ZrPtS4 [#10], under uniaxial strain of -1% in the [010] direction
functional: PBE+D3(BJ)
volume: 19.6 Å³ per atom

L12 Pd3Fe
functional: EAM (force field)
shear modulus (Hill average): 58.64 GPa
Young's modulus (Hill average): 160.0 GPa
elastic constant C11: 242.2 GPa
elastic constant C12: 174.0 GPa
elastic constant C44: 84.30 GPa
Poisson's ratio (Hill average): 0.364
experiment: C11 = 206 GPa (L12 ordered (Cu3Au type), 80 K), C44 = 90 GPa (L12 ordered (Cu3Au type), 80 K)

delafossite AgTaN2 [R-3m], +1% biaxial strain in the (0001) plane
functional: r²SCAN
electron effective mass: 0.38 electron masses

NaLiMg2Pd2H6 [#164]
functional: GGA-PBE
volume: 11.8 Å³ per atom

TaNb2N3 [P-3m1]
functional: GGA-PBE
volume: 10.8 Å³ per atom

Ti5C2N3 [#166], fixed Zr5C2N3 cell
functional: vdW-DF-C09
density of states within about 0.2 eV of the Fermi level: 0.450 states/eV per atom

CaH12O6I2 [#150]
functional: LAK
remark: doubtful: it includes the strain energy of another functional's geometry
formation energy: -1.24 eV per atom

WZrS4, sheet
functional: DFT-LDA
computed band gap: 0.00 eV

Sn2SbS2I3 [Cmcm], +3% biaxial strain in the (010) plane
functional: rev-vdW-DF2
volume: 31.3 Å³ per atom

Pt2FeVO6 [C2/c]
functional: PBE+U
lattice constant a: 9.830 Å
lattice constant b: 9.644 Å
lattice constant c: 4.877 Å
β of the conventional cell: 91.80 °

Ge2Sn [#156], biaxially strained by -2.25% in the (0001) plane
functional: GFN1-xTB (tight binding)
energy relative to the unstrained cell: 9.033 meV/atom
mean in-plane stress, positive in tension: -2.038 GPa

MoTe2, sheet
functional: Stillinger-Weber (force field)
remark: without LO-TO splitting
highest zone-center phonon: 331 cm⁻¹

AgCuAl2 [#187]
functional: PET-MAD-S 1.6 (machine-learned potential)
volume: 15.0 Å³ per atom

W2C [Pbcn]
functional: GGA-PBEsol
volume: 12.3 Å³ per atom

Sn2Pb3Si3 [Cm]
functional: r²SCAN
mean distance from the Pb site to its 4 nearest neighbours: 2.822 Å

MoGeSi [Pnma], -1.2% biaxial strain in the (001) plane
functional: GGA-PBEsol
lattice constant a: 6.125 Å
lattice constant b: 3.324 Å
lattice constant c: 8.539 Å
density: 7.514 g/cm³
mean distance to the nearest neighbour: 2.522 Å
shortest distance from Ge to its first shell of neighbours: 2.496 Å

Sc2B3N5 [#5], fixed Al2B3N5 cell
functional: GGA-PBEsol
mean distance to the nearest neighbour: 1.619 Å
mean distance from the Sc site to its 4 nearest neighbours: 1.991 Å

AgBiSSe [#11]
functional: GGA-PBEsol
formation energy: -0.26 eV per atom

MnNbO4 [P2/c]
functional: GGA-PBEsol
remark: not the ground state
magnetic moment: 0.67 μB per atom

SnGe2SiO8 [#71]
functional: SevenNet-0 (machine-learned potential)
shear modulus (Hill average): 103.3 GPa
Young's modulus (Hill average): 263.9 GPa

In3O4Br [P4/mmm], at 16 GPa
functional: SevenNet-l3i5 (machine-learned potential)
volume: 13.6 Å³ per atom

Ni5Al3 [Cmmm], -1% biaxial strain in the (001) plane
functional: EAM (force field)
energy relative to the unstrained cell: 2.044 meV/atom
mean in-plane stress, positive in tension: -2.965 GPa

YbSi [#63], under uniaxial strain of +0.8% in the [100] direction
functional: GGA-PBEsol
remark: without LO-TO splitting
highest zone-center phonon: 395 cm⁻¹

CuS2 [#205], initial space group Pa-3
functional: PBE+D3(BJ)
volume: 15.7 Å³ per atom
experiment: volume = 16.17 Å³/atom (diffraction)

Fe5Co4Ni [Cmmm], +1.6% biaxial strain in the (001) plane
functional: EAM (force field)
energy relative to the unstrained cell: 2.089 meV/atom
mean in-plane stress, positive in tension: 1.899 GPa

LiGaSSe [#156]
functional: DFT-LDA
density of states within about 0.2 eV of the Fermi level: 0.203 states/eV per atom

Y4In4AlGaN10 [#6]
functional: GGA-PBEsol
mean distance from the Y site to its 6 nearest neighbours: 2.356 Å

TaMo2N3 [#164]
functional: GGA-PBEsol
lattice constant a: 2.855 Å
lattice constant c: 17.10 Å
density: 11.41 g/cm³
mean distance to the nearest neighbour: 2.173 Å
shortest distance from Ta to its first shell of neighbours: 2.190 Å
longest distance from Ta to its first shell of neighbours: 2.195 Å

spinel Mn2TiO4 [#227]
functional: GGA-PBEsol
remark: not the ground state
volume: 11.3 Å³ per atom
experiment: volume = 11.67 Å³/atom (diffraction)

La2NiZnSb4 [#115]
functional: r2SCAN+rVV10
density of states within about 0.2 eV of the Fermi level: 0.317 states/eV per atom

Li3Ag3SbAs [#156]
functional: MACE-MPA-0 (machine-learned potential)
formation energy: -0.31 eV per atom

ZrSi3Ge4 [#6]
functional: GGA-PBE
density: 4.895 g/cm³
mean distance to the nearest neighbour: 2.456 Å
lattice constant a: 6.398 Å
lattice constant b: 3.863 Å
lattice constant c: 6.434 Å
β of the conventional cell: 96.29 °